First-principles data

According to GGA-PBEsol, K2CaPbO4 [P2/m, no. 10] has a mean atomic volume of 16 A^3/atom.
According to HSE, ordered Si0.5Ge0.125Sn0.375 [Pmm2, no. 25] ((010)-plane biaxial strain: -0.8%) (remark: without LO-TO splitting) has a highest Γ-point phonon frequency of 444 cm-1.
According to Stillinger-Weber (force field), CdHgZn2Se4 [P3m1, no. 156] has a mean atomic volume of 25 A^3/atom.
At the r²SCAN level, NaLiTa2S4 [P-3m1] shows a direction-averaged lattice contribution to the thermal conductivity at room temperature of 13.15 W m⁻¹ K⁻¹, a κph(300 K) perpendicular to the c axis of 18.42 W m⁻¹ K⁻¹, a κL,c(300 K) of 2.595 W m⁻¹ K⁻¹ and an average lattice thermal conductivity of the isotopically pure crystal at room temperature of 13.21 W m⁻¹ K⁻¹.
Experimentally, unstrained ZnV2O6 (C2/m) has a smallest direct gap of 2.6 eV (powder, diffuse reflectance). According to B3LYP, zinc metavanadate [C2, no. 5] ((100)-plane biaxial strain: -0.75%) has a calculated direct gap Eg,dir of 4.442 eV.
According to r²SCAN, ZrCu2Si2 [I4/mmm] has a mean atomic volume of 14 A^3/atom.
At the HISS level, ReRhCoSi [F-43m, no. 216] (fixed MnRhCoSi cell) (remark: without LO-TO splitting) shows a highest Γ-point phonon frequency of 291 cm-1.
According to MACE-MPA-0 (machine-learned potential), Li2GaAlSe4 [I-42m, no. 121] has a bulk modulus K of 36 GPa.
At the HSE level, VPd5 [Cmmm, no. 65] shows a density of states within about 0.2 eV of the Fermi energy of 0.449 states/eV per atom, a spin polarization P close to the Fermi level of 34.93 % and a largest atomic spin magnetic moment of 1.984 μB.
According to r²SCAN, PtAu [R-3m] (on the lattice of PtPd) (remark: without LO-TO splitting) has a highest Γ-point phonon frequency of 212 cm-1.
At the WC level, ZrHfC2 [R3m] shows a mean atomic volume of 16 A^3/atom.
According to PET-OMAD-S+D3(BJ) (machine-learned potential), InAl3Ga2N6 [Cm, no. 8] ((001)-plane biaxial strain: -3%) has a strain energy Es of 27.00 meV atom⁻¹ and a direction-averaged in-plane stress σip (positive for tension) of -13.32 GPa.